Calculated properties

[r2SCAN] NOTa in I4₁md, tetragonal, (101) surface: surface energy γ = 1.06 J m⁻²
[G0W0 from r2SCAN (with r2SCAN's spin-orbit coupling added)] B₈Bi₂O₁₅ in P1̄, triclinic: smallest direct bandgap in single-shot GW (G₀W₀) with spin–orbit effects = 6.44 eV, calculated difference between the direct and fundamental band gaps (G0W0+SOC) = 0.27 eV
[r2SCAN] CsLi₂O₄V in Imm2, orthorhombic: magnetization M = 0.00 μB per atom
[r2SCAN] ε-Ag₃Sn, (010) surface: work function φ = 4.52 eV
[r2SCAN+rVV10] A15 Ti3Hg in Pm-3n: volume per atom = 17.1 Å^3/atom [experiment: volume = 17.44 Å³/atom (diffraction)]
[VASP (HSE06 on PBE+U geometries)] Ba–O in 5 nm of Ga18In18N36: level position in the gap, E_t − E_VBM = 0.6823 eV, e⁻ capture barrier = 0.126 eV
[r2SCAN] Au₂InLu in Fm3̄m, cubic: enthalpy of formation = -0.73 eV per atom
[r2SCAN+rVV10] AuInSr in Pnma, orthorhombic: magnetization M = 0.00 μB per atom
[r2SCAN] K₂Li₆Pd in P3̄m1, trigonal: crystal density = 1.42 g/cc, energy relative to competing phases = 60 meV/atom, cohesive energy (E_coh) = 1.76 eV per atom, DOS(E_F) = 0.37 per eV per atom
[r2SCAN] BaCaO2 in P63mc: magnetization M = 0.00 μB per atom
[r2SCAN] H₂Ru₃Sc₂Y₂ in I4/mmm, tetragonal, (001) surface: work function φ = 3.47 eV
[r2SCAN] Rh2PbSb in P-6m2: crystal density = 11.18 g/cc, energy relative to competing phases = 34 meV/atom, cohesive energy (E_coh) = 4.40 eV per atom, DOS(E_F) = 0.44 per eV per atom
[r2SCAN+rVV10] BF₆Tl in P2₁, monoclinic, (001) surface: ionisation energy I at the semilocal level = 11.27 eV, CBM depth below vacuum (semi-local functional) = 8.60 eV
[DD-r2SCANH with spin-orbit coupling] BiIO₂Sr in Cmcm, orthorhombic: difference between the lowest direct and fundamental band gaps (E_dir − E_g) in DD-r2SCANH = 0.17 eV
[r2SCAN+rVV10] BrGdS in Pmmn, orthorhombic: calculated offset of the lowest direct gap above the band gap E_g in a free-standing single layer = 0.18 eV, single-layer E_vac − E_VBM (E_vac − E_F for a metal) = 7.10 eV, vacuum level offset ΔE_vac between the two sides of an isolated layer = 0.00 eV, calculated ΔE_g (free-standing 1L − bulk) = 0.01 eV, net magnetic moment per unit area of a freestanding monolayer = 0 μB per nm²
[r2SCAN+rVV10] S₂Th in Fm3̄m, cubic, (111) surface: valence band maximum below the vacuum level = 6.53 eV